Sr2Sb2O2S3 in C2/m, (001) biaxial strain, ε = -2.4% by PBEsol → calculated lowest direct band-gap energy E_dir 1.217 eV [measured: unstrained Sr2Sb2O2S3 (P21/c): band gap 2.44 eV (powder, diffuse reflectance)]
Ni4AgAl5 in P4/mmm by r2SCAN → DOS within ~0.2 eV of EF 0.353 states/eV per atom
AuGaO2 in R-3m, at 5 GPa by HSE06 → atomic volume 12 Å³/atom
CsTaOBrF3 in P1 by SevenNet-l3i5+D3(BJ) (machine-learned potential) → compression modulus 15 GPa